Task: estimate the HSE06 result for a Ti_{Y} center in Y3ScO6 (space group R-3, rhombohedral) (1 in 12).
Answer: a 9.366 angstrom, c-axis lattice parameter 10.89 angstrom, average distance from the dopant site to its 6 nearest neighbors 2.153 angstrom and per-atom volume change ΔV/V0 -1.703 %

Task: estimate the r2SCAN+D3(BJ) result for an Ag_{Cu} center (site 2 of 2) in Cu2SnCl6 (space group R3, rhombohedral) (1 in 8).
Answer: a 6.406 angstrom, c-axis lattice parameter 17.57 angstrom, average distance from the dopant site to its 3 nearest neighbors 2.498 angstrom and per-atom volume change ΔV/V0 1.142 %

Q: What does HSE06 give for a Mn_{Si} center in X1-Lu2SiO5 (1 in 4)?
A: The a is 9.098 angstrom, the cell length b is 6.688 angstrom, the c-axis lattice parameter is 6.669 angstrom, the average distance from the dopant site to its 4 nearest neighbors is 1.761 angstrom and the per-atom volume change ΔV/V0 is 1.811 %.

Task: estimate the r2SCAN+rVV10 result for FeGeOSe (space group Pca21) (remark: not the ground state).
Answer: a 5.714 angstrom, cell length b 8.915 angstrom, c-axis lattice parameter 5.735 angstrom, mass per unit volume 5.080 g/cm³, average nearest-neighbor distance ⟨dNN⟩ 2.095 angstrom and average layer-to-layer distance 8.915 angstrom

Task: estimate the r2SCAN result for FrRb2Ag3As2 (space group R-3m).
Answer: a 6.268 angstrom and c-axis lattice parameter 22.05 angstrom

Q: What does r2SCAN give for an As_{N} center in Sc3GeN2 (space group P6_3/mmc, hexagonal) (1 in 12)?
A: The a is 3.277 angstrom, the c-axis lattice parameter is 18.75 angstrom, the average distance from the dopant site to its 6 nearest neighbors is 2.507 angstrom and the per-atom volume change ΔV/V0 is 3.954 %.

Task: estimate the r2SCAN result for Mo4CdGeC2 (space group Amm2, orthorhombic).
Answer: a 13.30 angstrom, cell length b 3.104 angstrom, c-axis lattice parameter 5.375 angstrom, mass per unit volume 8.870 g/cm³, average nearest-neighbor distance ⟨dNN⟩ 2.289 angstrom and average distance from Cd to its 12 nearest neighbors 3.063 angstrom

Task: estimate the r2SCAN result for a Co_{Si} center (site 5 of 13) in ordered Sn0.1875Si0.8125 (space group Cm, monoclinic) (1 in 26).
Answer: a 26.11 angstrom, cell length b 3.940 angstrom, c-axis lattice parameter 6.905 angstrom, average distance from the dopant site to its 4 nearest neighbors 2.228 angstrom and per-atom volume change ΔV/V0 -1.820 %

Q: What does PBEsol give for a Pb_{Al} center (next to 5 Al, 4 Ni and 4 Pt) in RhPtNiAl3 (space group P4mm, tetragonal) (1 in 12)?
A: The a is 2.956 angstrom, the c-axis lattice parameter is 9.301 angstrom, the average distance from the dopant site to its 13 nearest neighbors is 2.824 angstrom and the per-atom volume change ΔV/V0 is 3.570 %.

Task: estimate the r2SCAN result for a Cu_{Zn} center in Y3Zn (space group P4/mmm, tetragonal) (1 in 8).
Answer: a 3.568 angstrom, c-axis lattice parameter 8.832 angstrom, average distance from the dopant site to its 8 nearest neighbors 3.039 angstrom and per-atom volume change ΔV/V0 -0.543 %

Task: estimate the r2SCAN+rVV10 result for an Ir_{Hf} center in 1T-HfS2 (space group P-3m1, trigonal) (1 in 9).
Answer: a 3.588 angstrom, c-axis lattice parameter 5.877 angstrom, average distance from the dopant site to its 6 nearest neighbors 2.433 angstrom and per-atom volume change ΔV/V0 -2.374 %

Q: What does r2SCAN give for a Co_{Rh} center in Li3RhH4 (space group Cmcm, orthorhombic) (1 in 8)?
A: The a is 3.725 angstrom, the cell length b is 8.869 angstrom, the c-axis lattice parameter is 8.763 angstrom, the average distance from the dopant site to its 4 nearest neighbors is 1.555 angstrom and the per-atom volume change ΔV/V0 is -1.178 %.

Q: What does HSE06 give for β-KBH4?
A: The a is 4.723 angstrom, the c-axis lattice parameter is 6.627 angstrom, the mass per unit volume is 1.212 g/cm³, the average nearest-neighbor distance ⟨dNN⟩ is 1.486 angstrom and the minimum nearest-neighbour distance is 1.225 angstrom.
Measurements on KBH4 (P42/nmc) find a = 4.7, c = 6.598 Å (10 K, X-ray powder diffraction). Measurements on KBH4 (cubic, Fm-3m) find a density of 1178 kg/m³, or 1.178 g/cm³ (298 K).

Q: What does r2SCAN give for HfSiC2 (space group P-4m2)?
A: The a is 3.299 angstrom and the c-axis lattice parameter is 4.800 angstrom.

Q: What does r2SCAN give for ordered Hf0.25Zr0.5Ti0.25O2 (space group Imm2, orthorhombic)?
A: The a is 6.772 angstrom, the cell length b is 6.774 angstrom, the c-axis lattice parameter is 6.353 angstrom, the mass per unit volume is 6.117 g/cm³, the average nearest-neighbor distance ⟨dNN⟩ is 2.018 angstrom and the minimum nearest-neighbour distance is 1.965 angstrom.

Q: What does r2SCAN give for a Cl_{O} center (site 4 of 5) in NaNb3O8 (space group Pmmn, orthorhombic) (1 in 32)?
A: The a is 3.874 angstrom, the cell length b is 8.802 angstrom, the c-axis lattice parameter is 10.26 angstrom, the average distance from the dopant site to its 2 nearest neighbors is 2.362 angstrom and the per-atom volume change ΔV/V0 is 2.437 %.